## trigonal AlGeTe₃ (No. 162), at the lattice parameters of InGeTe₃
GW (G0W0 from PBEsol) results
computed lowest direct bandgap: 1.506 eV

## MgZnO2 (C2/m), at 4 GPa
HSE06 hybrid DFT results
computed lowest direct bandgap: 4.204 eV
measured: MgZnO2 (alloy, P63mc): band gap = 4.5 eV (film)